BaTiS3 (P63/mmc): theory against experiment

Band gap: expt.: 0.27 eV (lowest infrared absorption edge) | calculated: r²SCAN+D3(BJ)-ATM 0.00 eV; HSE03 0.16 eV; DFT (LDA) 0.00 eV; DFT-PBEsol 0.00 eV; DFT-PBE 0.00 eV; DFT-r2SCAN 0.00 eV
Volume: expt.: 22.92 Å³/atom (diffraction) | calculated: DFT (LDA) 21.07 Å³/atom; PET-OMat-S (machine-learned potential) 23.38 Å³/atom; DFT-PBEsol 21.83 Å³/atom
Lattice constant c: expt.: 5.798 Å (diffraction); 5.829 Å (BaNiO3 type, hexagonal axes, may be orthorhombic); 5.832 Å (2H-BaNiO3 type) | calculated: DFT-PBEsol 5.722 Å
Lattice constant a: expt.: 6.73 Å (BaNiO3 type, hexagonal axes, may be orthorhombic); 6.743 Å (2H-BaNiO3 type) | calculated: DFT-PBEsol 6.637 Å